Computed values

Q: What does HSE06 give for wurtzite MgS?
A: The V/N is 23 Å³/atom.
In the lab, MgS (Fm-3m) shows a volume of 17.61 Å³/atom (diffraction).

Q: What does PET-OMat-S (machine-learned potential) give for cubic MoNi in Pm-3m?
A: The V/N is 13 Å³/atom.